Simulation summary

1. CoAsP (space group P21, No. 4), under biaxial strain of -3.6% in the (001) plane, other dimensions fixed: DFT-PBE (remark: doubtful) average in-plane normal stress (+ tensile, − compressive) -16.55 GPa
2. Cd4Zn2S5Te (space group P3m1): PET-OMAD-S (machine-learned potential) C44 15.62 GPa
3. RuMnO4 (space group Cmmm): DFT-PBE (remark: doubtful) theoretical E_gap 0.00 eV
4. GeSi2C2 (space group R3m, No. 160), (0001) in-plane biaxial strain of +1.6%: DFT (LDA) theoretical E_gap 0.00 eV
5. In4GaN5 (space group R3m, No. 160): PET-MAD-S 1.6+D3(BJ) (machine-learned potential) mean atomic volume 14.6 Å^3/atom
6. c-boron nitride, under biaxial strain of +2% in the (001) plane, other dimensions fixed: DFT-PBE mean distance to the closest neighbouring atom 1.591 Å, shortest B nearest-neighbour distance 1.591 Å, first-shell B bond distance (max.) 1.591 Å
7. CoNiCuAl3 (space group Cmcm, No. 63): DFT-r2SCAN crystallographic density Dx 5.960 g/cm^3, mean distance to the closest neighbouring atom 2.434 Å, lattice parameter a 4.134 Å, b lattice parameter 8.449 Å, unit cell dimension c 8.363 Å, Co-site bond length averaged over the 14 nearest neighbours 2.673 Å
8. HfSnSi2O8 (space group I-4m2, No. 119), -1% [001] uniaxial strain: HSE06@PBE theoretical E_gap 4.83 eV
9. YScInN3 (space group C2/m), at 8 GPa: GLLB-SC directionally averaged hole effective mass (harmonic mean) 0.660 m0
10. YTiAl2O6 (space group R3, No. 146): MACE-MPA-0 (machine-learned potential) mean atomic volume 10.4 Å^3/atom
11. HfSi2C2Sn (space group Imm2), on the lattice of GeSi2C2Sn: DFT-r2SCAN mean distance to the closest neighbouring atom 2.093 Å, Hf-site bond length averaged over the 2 nearest neighbours 2.427 Å
12. NbTi3O8 (space group C2/m, No. 12), (100) in-plane biaxial strain of -2.4%: DFT-r2SCAN mean atomic volume 10.6 Å^3/atom
13. Be8VZn4 (space group I4/mmm, No. 139): DFT-PBE total magnetic moment per atom 0.00 μB/atom
14. In5AlP5As (space group P3m1), +0.8% uniaxial strain along [1-100]: GFN1-xTB (tight binding) mean atomic volume 25.8 Å^3/atom
15. Sc5In2N7 (space group R-3m, No. 166), (0001) in-plane biaxial strain of +2.25%: DFT-PBE theoretical E_gap 0.83 eV
16. GeSiO4 (space group F-43m, No. 216), at a pressure of 5 GPa: DFT-r2SCAN (remark: without LO-TO splitting) maximum zone-center phonon frequency (no LO-TO splitting) 1229 cm^-1
17. In3PAs2 (space group I-4m2, No. 119): DFT (LDA) Voigt–Reuss–Hill shear modulus 29.52 GPa, Young's modulus (Voigt–Reuss–Hill average) 76.58 GPa, C11 108.5 GPa, C12 30.43 GPa, C13 49.96 GPa, C33 88.72 GPa
18. TaNbMoP3 (space group Amm2, No. 38): DFT-PBEsol density of states within about 0.2 eV of the Fermi energy 0.339 states/eV per atom
19. HfZrN2 (space group P4/mmm, No. 123): DFT-PBE C13 114.1 GPa, C33 566.1 GPa, C44 117.0 GPa, VRH Poisson's ratio 0.255, polycrystalline longitudinal elastic wave velocity vl 6.683 km s⁻¹, isotropic aggregate VS 3.834 km s⁻¹
20. L12 ZnPt3, lattice parameters set to MnPt3 values: DFT-PBE density of states within about 0.2 eV of the Fermi energy 0.854 states/eV per atom, mean Fermi velocity ⟨vF⟩ 4.475 10⁵ m/s
21. Cu3Au-type Pt3In: DFT-PBEsol (remark: without LO-TO splitting) maximum zone-center phonon frequency (no LO-TO splitting) 187 cm^-1
22. YHg (space group Pm-3m, No. 221), (001) in-plane biaxial strain of -1%: vdW-DF-cx mean atomic volume 24.1 Å^3/atom [experiment: unstrained YHg (Pm-3m): volume = 24.96 Å³/atom (diffraction)]
23. CuPt-ordered InGaP2: HSE06@PBE theoretical E_gap 1.48 eV [experiment: band gap = 1.85 eV (CuPt-ordered, 298 K, ordered alloy, smallest gap observed)]
24. Sr2HfSnO6 (space group Fm-3m, No. 225), lattice parameters set to Sr2HfGeO6 values: r2SCAN+D3(BJ)-ATM total (electronic + ionic) dielectric constant 28.3